{"compound": "Cs2LiGaF6", "space_group": "P-3m1", "method": "r2SCAN+rVV10", "volume per atom [Å3/atom]": 16.4, "lab value": "volume 17.20 Å³/atom (diffraction)"}
{"compound": "AlSiP3", "space_group": "Pnma", "method": "DFT (r2SCAN)", "volume per atom [Å3/atom]": 18.6, "lab value": "volume 17.61 Å³/atom (diffraction)"}
{"compound": "PdGeSe", "space_group": "Pca21, orthorhombic", "method": "r2SCAN+rVV10", "volume per atom [Å3/atom]": 18.5}
{"compound": "AgSnSbSe3", "space_group": "P3m1, trigonal", "method": "r2SCAN+rVV10", "volume per atom [Å3/atom]": 24.7}
{"compound": "KNiF4", "space_group": "R-3, rhombohedral", "method": "r2SCAN+U", "volume per atom [Å3/atom]": 13.8}
{"compound": "CdNiF5", "space_group": "P-1, triclinic", "method": "r2SCAN+U", "volume per atom [Å3/atom]": 12.7}
{"compound": "MnFeNbO6", "space_group": "R3", "method": "r2SCAN+U", "volume per atom [Å3/atom]": 11.4}
{"compound": "NbVCo2Si2", "space_group": "Pmn21", "method": "DFT-PBEsol", "volume per atom [Å3/atom]": 12.4}
{"compound": "SbCH3Cl2", "space_group": "P21/m, monoclinic", "method": "r2SCAN+rVV10", "volume per atom [Å3/atom]": 17.4}
{"compound": "ZrNiB2", "space_group": "Pnma, orthorhombic", "method": "DFT-PBE", "volume per atom [Å3/atom]": 10.5}
{"compound": "LiMnI3", "space_group": "P6322, hexagonal", "method": "r2SCAN+U+rVV10", "volume per atom [Å3/atom]": 30.2}
{"compound": "Zn3MnTe4", "space_group": "R3m, rhombohedral", "method": "DFT (r2SCAN)", "volume per atom [Å3/atom]": 29.2}
{"compound": "KMn2O3", "space_group": "Cmc21, orthorhombic", "method": "r2SCAN+U", "volume per atom [Å3/atom]": 15.2}
{"compound": "GeBrF3", "space_group": "Cmc21, orthorhombic", "method": "rev-vdW-DF2", "volume per atom [Å3/atom]": 21.8}
{"compound": "KSb2O3I", "space_group": "R3m, rhombohedral", "method": "r2SCAN+rVV10", "volume per atom [Å3/atom]": 24.5}
{"compound": "BaGaH4", "space_group": "C2/m, monoclinic", "method": "hybrid DFT (HSE06)", "volume per atom [Å3/atom]": 15.3}
{"compound": "Cs2SiTe3", "space_group": "C2/m", "method": "r2SCAN+rVV10", "volume per atom [Å3/atom]": 43.6}
{"compound": "Ba2CuO2Cl", "space_group": "R-3m, rhombohedral", "method": "DFT-PBE", "volume per atom [Å3/atom]": 25.5, "lab value": "volume 24.99 Å³/atom (diffraction)"}
{"compound": "KCuVO4", "space_group": "I-4, tetragonal", "method": "DFT (r2SCAN)", "volume per atom [Å3/atom]": 15.6}
{"compound": "Al(OH)3", "space_group": "P31m, trigonal", "method": "r2SCAN+rVV10", "volume per atom [Å3/atom]": 7.4, "lab value": "Al(OH)3 (P21/c): volume 7.54 Å³/atom (diffraction)"}
{"compound": "NiInCl3", "space_group": "Pnma, orthorhombic", "method": "r2SCAN+U+rVV10", "volume per atom [Å3/atom]": 22.8}
{"compound": "CrF2", "space_group": "Im-3m, cubic", "method": "r2SCAN+U", "volume per atom [Å3/atom]": 25.9, "lab value": "CrF2 (P21/c): volume 12.96 Å³/atom (diffraction)"}
{"compound": "K2HgPdF6", "space_group": "P21/c, monoclinic", "method": "DFT (r2SCAN)", "volume per atom [Å3/atom]": 16.2}
{"compound": "Li2BaZnSbAs", "space_group": "C2/m, monoclinic", "method": "DFT-PBE", "volume per atom [Å3/atom]": 23.9}
{"compound": "FeBr2Cl", "space_group": "C2/c, monoclinic", "method": "r2SCAN+U+rVV10", "volume per atom [Å3/atom]": 24.1}
{"compound": "OsVF8", "space_group": "C2/m", "method": "r2SCAN+U", "volume per atom [Å3/atom]": 14.6}
{"compound": "double perovskite Ca2InTaO6", "method": "hybrid DFT (HSE06)", "volume per atom [Å3/atom]": 12.5}
{"compound": "Na4Be7P6", "space_group": "C2, monoclinic", "method": "DFT-PBE", "volume per atom [Å3/atom]": 15.2}
{"compound": "SBr4Cl2", "space_group": "P1, triclinic", "method": "r2SCAN+rVV10", "volume per atom [Å3/atom]": 30.0}
{"compound": "Ag2SrSnS4", "space_group": "I222, orthorhombic", "method": "hybrid DFT (HSE06)", "volume per atom [Å3/atom]": 24.3}
{"compound": "NaNiFeF7", "space_group": "C2/c, monoclinic", "method": "r2SCAN+U", "volume per atom [Å3/atom]": 13.5}
{"compound": "TlTeO3F3", "space_group": "R3, rhombohedral", "method": "r2SCAN+rVV10", "volume per atom [Å3/atom]": 13.8}